First-principles data

At the r2SCANh level, ZrSi2O6 [C2/c] (remark: without LO-TO splitting) shows an ω_max(Γ) of 1124 1/cm.
At the r2SCANh level, chalcopyrite CaGeN2 (remark: without LO-TO splitting) shows an ω_max(Γ) of 806 1/cm.
According to r²SCAN, FeB2 [Pnma] (remark: without LO-TO splitting) has an ω_max(Γ) of 947 1/cm.
At the r²SCAN level, Cu2ZnSiS4 [Pmn21] (remark: without LO-TO splitting) shows an ω_max(Γ) of 516 1/cm.
According to r²SCAN, Sr3MoN4 [C2/c] (remark: without LO-TO splitting) has an ω_max(Γ) of 870 1/cm.
At the r2SCANh level, Sn3GeO5 [P21] (remark: without LO-TO splitting) shows an ω_max(Γ) of 776 1/cm.
At the r²SCAN level, Hg2Nb2O7 pyrochlore (remark: without LO-TO splitting) shows an ω_max(Γ) of 872 1/cm.
According to PBE0, CaPtO3 [Cmcm] (remark: without LO-TO splitting) has an ω_max(Γ) of 717 1/cm.
According to r²SCAN, Ca2ZrO4 [Pbam] (remark: without LO-TO splitting) has an ω_max(Γ) of 652 1/cm.
At the HSEsol level, ZnBeO2 [I-42d] (remark: without LO-TO splitting) shows an ω_max(Γ) of 739 1/cm.
At the HSEsol level, Ba3Mo2O9 [C2/c] (remark: without LO-TO splitting) shows an ω_max(Γ) of 904 1/cm.
According to r2SCAN+U, Mn4Ta2O9 [P-3c1] (remark: without LO-TO splitting) has an ω_max(Γ) of 781 1/cm. In experiments on it, the highest zone-centre phonon is 789 cm⁻¹ (polycrystal, 295 K, Raman).
At the r2SCANh level, Sn2(PO4)2(SO4) [Cc] (remark: without LO-TO splitting) shows an ω_max(Γ) of 1280 1/cm.
At the r²SCAN level, La2CoGaO6 [R-3] (remark: without LO-TO splitting) shows an ω_max(Γ) of 720 1/cm.
According to r2SCAN+U, VO [Pmmn] (remark: without LO-TO splitting) has an ω_max(Γ) of 472 1/cm.
At the r2SCANh level, Cu2ZnSiTe3S [Cm] (remark: without LO-TO splitting) shows an ω_max(Γ) of 436 1/cm.
At the HSE level, Pb4Zr3TiO12 [Pm] (remark: without LO-TO splitting) shows an ω_max(Γ) of 781 1/cm.
At the GGA-PBEsol level, pyrochlore La2Hf2O7 [Fd-3m] (remark: without LO-TO splitting) shows an ω_max(Γ) of 747 1/cm. As measured, it has a highest zone-centre phonon of 755 cm⁻¹ (pyrochlore, powder, highest Raman-active mode, F2g, Raman spectroscopy).
At the r2SCANh level, zircon-type ScVO4 (remark: without LO-TO splitting) shows an ω_max(Γ) of 959 1/cm. As measured, it has a highest zone-centre phonon of 914.2 cm⁻¹ (powder, Raman).
According to r2SCAN0, BaSi4O9 [P-6c2] (remark: without LO-TO splitting) has an ω_max(Γ) of 1213 1/cm.
At the r2SCAN+U level, ZnNi3B4O10 [P1] (remark: without LO-TO splitting) shows an ω_max(Γ) of 1474 1/cm.
According to HSE, Bi6WO12 [R-3] (remark: without LO-TO splitting) has an ω_max(Γ) of 843 1/cm.
According to r2SCAN+D4, GeAs4Te7 [P-3m1] (remark: without LO-TO splitting) has an ω_max(Γ) of 203 1/cm.
At the r2SCANh level, Zn3BeS4 [R3m] (remark: without LO-TO splitting) shows an ω_max(Γ) of 601 1/cm.
According to r²SCAN, Mg3MoN4 [Pmn21] (remark: without LO-TO splitting) has an ω_max(Γ) of 882 1/cm.
At the r2SCAN+U level, Sr2Mn(OH)6 [P21/c] (remark: without LO-TO splitting) shows an ω_max(Γ) of 3724 1/cm.
According to r2SCANh, K2NaGaAs2 [Ibam] (remark: without LO-TO splitting) has an ω_max(Γ) of 230 1/cm.
According to r2SCANh, BaTa2O6 [Pbam] (remark: without LO-TO splitting) has an ω_max(Γ) of 852 1/cm.
At the r2SCANh level, PbCuAsO4 [P-1] (remark: without LO-TO splitting) shows an ω_max(Γ) of 841 1/cm.
At the r2SCAN+U level, spinel CoMn2O4 (remark: without LO-TO splitting) shows an ω_max(Γ) of 662 1/cm.
At the r2SCAN0 level, DyNbO4 [C2/c] (remark: without LO-TO splitting) shows an ω_max(Γ) of 846 1/cm.
According to r²SCAN, AlN (remark: without LO-TO splitting) has an ω_max(Γ) of 740 1/cm. In experiments on AlN (F-43m), the highest zone-centre phonon is 646 cm⁻¹ (film, infrared spectroscopic ellipsometry).